Simulation summary

With DFT (PBEsol), we obtain for AlInN$_{2}$ in R3m, no. 160 a modulus of rigidity (Hill average) of 74.81 GPa, a Hill Young's modulus E$_{H}$ of 194.5 GPa, an elastic stiffness coefficient c$_{11}$ of 278.0 GPa, an elastic stiffness coefficient c$_{12}$ of 103.7 GPa and an elastic stiffness coefficient c$_{13}$ of 89.20 GPa. With MACE-MPA-0 (machine-learned potential), we obtain for AgCuPt$_{2}$ in P4/mmm, no. 123 a modulus of rigidity (Hill average) of 49.92 GPa, a Hill Young's modulus E$_{H}$ of 135.2 GPa, an elastic stiffness coefficient c$_{11}$ of 192.1 GPa, an elastic stiffness coefficient c$_{12}$ of 149.1 GPa, an elastic stiffness coefficient c$_{13}$ of 129.1 GPa and an elastic stiffness coefficient c$_{33}$ of 192.4 GPa. Calculations on KH in Fm-3m with DFT-LDA yield a modulus of rigidity (Hill average) of 12.60 GPa, a Hill Young's modulus E$_{H}$ of 30.50 GPa, an elastic stiffness coefficient c$_{11}$ of 39.86 GPa, an elastic stiffness coefficient c$_{12}$ of 6.41 GPa, an elastic stiffness coefficient c$_{44}$ of 10.41 GPa and a maximum zone-centre phonon frequency ω$_{max}$ of the modelled cell of 684.7 1/cm. Calculations on aluminum antimonide with DFT (PBEsol) yield a modulus of rigidity (Hill average) of 29.17 GPa, a Hill Young's modulus E$_{H}$ of 74.10 GPa, an elastic stiffness coefficient c$_{11}$ of 80.73 GPa, an elastic stiffness coefficient c$_{12}$ of 40.17 GPa and an elastic stiffness coefficient c$_{44}$ of 37.22 GPa. Measurements on it find a shear modulus of 33 GPa (polycrystal, 298 K), a Young's modulus of 83 GPa (polycrystal, 298 K), a C11 of 87.69 GPa (single crystal, 298 K), a C12 of 43.41 GPa (zinc blende, 300 K) and a C44 of 41.5 GPa (single crystal, 298 K, adiabatic). Calculations on ZrSi$_{2}$N$_{3}$ in P$\bar{3}$m1, no. 164 with PET-OMat-S (machine-learned potential) yield a modulus of rigidity (Hill average) of 137.4 GPa, a Hill Young's modulus E$_{H}$ of 341.7 GPa, an elastic stiffness coefficient c$_{11}$ of 440.6 GPa, an elastic stiffness coefficient c$_{12}$ of 161.3 GPa, an elastic stiffness coefficient c$_{13}$ of 84.29 GPa and an elastic stiffness coefficient c$_{33}$ of 459.3 GPa. Calculations on NbTi$_{2}$CN$_{2}$ in P3m1, no. 156 with PET-OMAD-S (machine-learned potential) yield a modulus of rigidity (Hill average) of 161.3 GPa, a Hill Young's modulus E$_{H}$ of 401.9 GPa, an elastic stiffness coefficient c$_{11}$ of 462.9 GPa, an elastic stiffness coefficient c$_{12}$ of 146.3 GPa, an elastic stiffness coefficient c$_{13}$ of 177.7 GPa and an elastic stiffness coefficient c$_{33}$ of 443.1 GPa. Calculations on zinc-blende CdS in F-43m (+1% biaxial strain in the (111) plane) with DFT (PBEsol) yield a modulus of rigidity (Hill average) of 17.93 GPa, a Hill Young's modulus E$_{H}$ of 48.78 GPa, an elastic strain energy of 1.529 meV per atom, a mean biaxial stress (tension positive) of 1.033 GPa and a Poisson's ratio (Voigt–Reuss–Hill average) of 0.360. In experiments on unstrained CdS (P63mc), the shear modulus is 15 GPa and the Young's modulus is 42 GPa. In experiments on unstrained CdS (hexagonal, P63mc), the Poisson's ratio is 0.38 (293 K, polycrystal average from single-crystal data). With DFT (PBEsol), we obtain for AlSrSiH in P3m1, no. 156 (-2.25% biaxial strain in the (0001) plane) a modulus of rigidity (Hill average) of 45.33 GPa, a Hill Young's modulus E$_{H}$ of 109.9 GPa, an elastic stiffness coefficient c$_{11}$ of 170.9 GPa, an elastic stiffness coefficient c$_{12}$ of 55.62 GPa and an elastic stiffness coefficient c$_{13}$ of 30.38 GPa. Calculations on potassium chloride with DFT-LDA yield a modulus of rigidity (Hill average) of 11.86 GPa, a Hill Young's modulus E$_{H}$ of 30.63 GPa, an elastic stiffness coefficient c$_{11}$ of 60.04 GPa, an elastic stiffness coefficient c$_{12}$ of 6.73 GPa and an elastic stiffness coefficient c$_{44}$ of 6.41 GPa. As measured, it has a shear modulus of 9.51 GPa (isotropic average of measured elastic constants), a Young's modulus of 24 GPa (single crystal, 298 K, forged), a C11 of 40.8 GPa (295 K), a C12 of 6.9 GPa (cubic, single crystal, 298 K, adiabatic) and a C44 of 6.2 GPa (rock-salt, single crystal, 293 K). With DFT (PBEsol), we obtain for BaAlGeH in P3m1 (at 8 GPa) a modulus of rigidity (Hill average) of 53.21 GPa, a Hill Young's modulus E$_{H}$ of 130.9 GPa, an elastic stiffness coefficient c$_{11}$ of 188.6 GPa, an elastic stiffness coefficient c$_{12}$ of 53.91 GPa and an elastic stiffness coefficient c$_{13}$ of 56.36 GPa. Calculations on gray tin (tin) (at 2 GPa) with PET-OMAD-S (machine-learned potential) yield a modulus of rigidity (Hill average) of 17.86 GPa, a Hill Young's modulus E$_{H}$ of 47.53 GPa, an elastic stiffness coefficient c$_{11}$ of 62.91 GPa, an elastic stiffness coefficient c$_{12}$ of 38.72 GPa, an elastic stiffness coefficient c$_{44}$ of 23.19 GPa and a Poisson's ratio (Voigt–Reuss–Hill average) of 0.331. In the lab, Sn (Fd-3m) at ambient pressure shows a C44 of 36.2 GPa (inelastic neutron scattering). In the lab, Sn (I41/amd) at ambient pressure shows a shear modulus of 20.8 GPa. In the lab, Sn (beta (white tin), I41/amd) at ambient pressure shows a Poisson's ratio of 0.33. In the lab, Sn (diamond, Fd-3m) at ambient pressure shows a C12 of 29 GPa. In the lab, Sn (gray tin, Fd-3m) at ambient pressure shows a C11 of 69 GPa (300 K). In the lab, Sn (β, I41/amd) at ambient pressure shows a Young's modulus of 50 GPa (298 K). With PET-OMAD-S (machine-learned potential), we obtain for hexagonal close-packed zinc a modulus of rigidity (Hill average) of 27.78 GPa, a Hill Young's modulus E$_{H}$ of 74.72 GPa, an elastic stiffness coefficient c$_{11}$ of 155.7 GPa, an elastic stiffness coefficient c$_{12}$ of 70.57 GPa, an elastic stiffness coefficient c$_{13}$ of 65.16 GPa and an elastic stiffness coefficient c$_{33}$ of 74.67 GPa. In the lab, Zn (P63/mmc) shows a shear modulus of 41.9 GPa (hcp, polycrystal, 293 K), a Young's modulus of 100 GPa (298 K), a C11 of 165 GPa (hcp (Mg type), single crystal), a C12 of 36.4 GPa (single crystal, 300 K), a C13 of 51.7 GPa (single crystal) and a C33 of 61.6 GPa. With PET-OMAD-S (machine-learned potential), we obtain for NbWSi$_{4}$ in P4/mmm, no. 123 a modulus of rigidity (Hill average) of 135.5 GPa, a Hill Young's modulus E$_{H}$ of 326.8 GPa, an elastic stiffness coefficient c$_{11}$ of 309.8 GPa, an elastic stiffness coefficient c$_{12}$ of 126.1 GPa, an elastic stiffness coefficient c$_{13}$ of 100.4 GPa and an elastic stiffness coefficient c$_{33}$ of 400.8 GPa. With PET-OMAD-S (machine-learned potential), we obtain for La$_{4}$AsP$_{3}$ in Pm$\bar{3}$m, no. 221 a modulus of rigidity (Hill average) of 17.72 GPa, a Hill Young's modulus E$_{H}$ of 48.44 GPa, a maximum zone-centre phonon frequency ω$_{max}$ of the modelled cell of 154.6 1/cm, an enthalpy of mixing ΔH$_{mix}$ from the Fm$\bar{3}$m end members LaP and LaAs of 3.179 meV per atom, a Poisson's ratio (Voigt–Reuss–Hill average) of 0.367 and a longitudinal wave speed c$_{L}$ in a polycrystal of 3.928 km/s. With DFT (PBEsol), we obtain for diamond cubic Si in Fd-3m (at 6 GPa) a modulus of rigidity (Hill average) of 62.53 GPa, a Hill Young's modulus E$_{H}$ of 159.5 GPa, an elastic stiffness coefficient c$_{11}$ of 180.6 GPa, an elastic stiffness coefficient c$_{12}$ of 87.14 GPa and an elastic stiffness coefficient c$_{44}$ of 75.99 GPa. When Si (Fd-3m) at ambient pressure is measured, the shear modulus is 64.1 GPa, the Young's modulus is 161 GPa (polycrystal) and the C44 is 80.36 GPa. When Si (cubic, Fd-3m) at ambient pressure is measured, the C11 is 165.6 GPa (single crystal). When Si (diamond, Fd-3m) is measured, the C12 is 63.93 GPa (298 K, p-type, 410 ohm cm, ultrasound). Calculations on NiIr in P$\bar{3}$m1, no. 164 with PET-OMat-S (machine-learned potential) yield a modulus of rigidity (Hill average) of 108.2 GPa, a Hill Young's modulus E$_{H}$ of 284.7 GPa, an elastic stiffness coefficient c$_{11}$ of 455.6 GPa, an elastic stiffness coefficient c$_{12}$ of 181.6 GPa, an elastic stiffness coefficient c$_{13}$ of 164.0 GPa and an elastic stiffness coefficient c$_{33}$ of 394.0 GPa. Calculations on HgCdSeTe in Pmm2 with DFT (PBEsol) yield a modulus of rigidity (Hill average) of 14.00 GPa, a Hill Young's modulus E$_{H}$ of 38.15 GPa, a Poisson's ratio (Voigt–Reuss–Hill average) of 0.362, a longitudinal wave speed c$_{L}$ in a polycrystal of 3.075 km/s, a transverse sound velocity v$_{t}$ of the polycrystalline aggregate of 1.429 km/s and a θ$_{D}$ from elastic constants of 151.8 K. Calculations on NbHfC$_{2}$ in P4/mmm, no. 123 (1 + 1 superlattice) with rev-vdW-DF2 yield a modulus of rigidity (Hill average) of 205.5 GPa, a Hill Young's modulus E$_{H}$ of 493.8 GPa, a Poisson's ratio (Voigt–Reuss–Hill average) of 0.201, a longitudinal wave speed c$_{L}$ in a polycrystal of 7.273 km/s, a transverse sound velocity v$_{t}$ of the polycrystalline aggregate of 4.448 km/s and a θ$_{D}$ from elastic constants of 642.1 K. Calculations on PbSi$_{3}$O$_{8}$ in Immm, no. 71 with DFT (PBEsol) yield a modulus of rigidity (Hill average) of 115.8 GPa, a Hill Young's modulus E$_{H}$ of 297.5 GPa, a maximum zone-centre phonon frequency ω$_{max}$ of the modelled cell of 878.0 1/cm, a Poisson's ratio (Voigt–Reuss–Hill average) of 0.285, a longitudinal wave speed c$_{L}$ in a polycrystal of 7.869 km/s and a transverse sound velocity v$_{t}$ of the polycrystalline aggregate of 4.317 km/s. With PET-OMAD-S (machine-learned potential), we obtain for Cd$_{2}$SeS in P$\bar{4}$m2, no. 115 a modulus of rigidity (Hill average) of 14.99 GPa, a Hill Young's modulus E$_{H}$ of 41.22 GPa, a maximum zone-centre phonon frequency ω$_{max}$ of the modelled cell of 264.4 1/cm, an enthalpy of mixing ΔH$_{mix}$ from the F$\bar{4}$3m end members CdS and CdSe of 5.216 meV per atom, a Poisson's ratio (Voigt–Reuss–Hill average) of 0.375 and a longitudinal wave speed c$_{L}$ in a polycrystal of 3.766 km/s. Calculations on chalcopyrite lithium indium telluride with PET-OMAD-S (machine-learned potential) yield a modulus of rigidity (Hill average) of 11.92 GPa, a Hill Young's modulus E$_{H}$ of 31.15 GPa, an elastic stiffness coefficient c$_{11}$ of 36.46 GPa, an elastic stiffness coefficient c$_{12}$ of 21.09 GPa, an elastic stiffness coefficient c$_{13}$ of 21.79 GPa and an elastic stiffness coefficient c$_{33}$ of 39.71 GPa. Calculations on C in Fd-3m with DFT (PBEsol) yield a modulus of rigidity (Hill average) of 526.7 GPa, a Hill Young's modulus E$_{H}$ of 1137 GPa, an elastic stiffness coefficient c$_{11}$ of 1069 GPa, an elastic stiffness coefficient c$_{12}$ of 141.8 GPa, an elastic stiffness coefficient c$_{44}$ of 573.6 GPa and a maximum zone-centre phonon frequency ω$_{max}$ of the modelled cell of 1306 1/cm. In experiments on it, the shear modulus is 535.7 GPa (diamond, isotropic polycrystal average), the Young's modulus is 1000 GPa (diamond, type IIa), the C11 is 1076 GPa (diamond, single crystal, 298 K, adiabatic), the C12 is 125 GPa (diamond, 300 K) and the C44 is 576 GPa (diamond, single crystal, 298 K, adiabatic). With EAM (force field), we obtain for D022 titanium trialuminide (remark: doubtful: it relaxed to a cell whose proportions differ from the given one's by over 8%) a modulus of rigidity (Hill average) of 20.40 GPa, a Hill Young's modulus E$_{H}$ of 53.69 GPa, an elastic stiffness coefficient c$_{11}$ of 71.79 GPa, an elastic stiffness coefficient c$_{12}$ of 44.25 GPa, an elastic stiffness coefficient c$_{13}$ of 37.27 GPa and an elastic stiffness coefficient c$_{33}$ of 60.49 GPa. In the lab, it shows a shear modulus of 93 GPa (tI8, polycrystal, average of single-crystal constants), a Young's modulus of 220 GPa (nanoindentation), a C11 of 217.7 GPa (tetragonal, single crystal), a C12 of 57.7 GPa (tetragonal, single crystal), a C13 of 45.5 GPa (tetragonal, single crystal) and a C33 of 217.5 GPa (tetragonal, single crystal). With DFT-LDA, we obtain for calcium fluoride in Fm$\bar{3}$m, no. 225 a modulus of rigidity (Hill average) of 47.51 GPa, a Hill Young's modulus E$_{H}$ of 123.3 GPa, an elastic stiffness coefficient c$_{11}$ of 186.2 GPa, an elastic stiffness coefficient c$_{12}$ of 59.53 GPa and an elastic stiffness coefficient c$_{44}$ of 39.13 GPa. Experiment gives it a shear modulus of 42.5 GPa (fluorite), a Young's modulus of 101 GPa (single crystal, one of two crystal directions), a C11 of 165 GPa (293 K), a C12 of 46.8 GPa and a C44 of 33.78 GPa.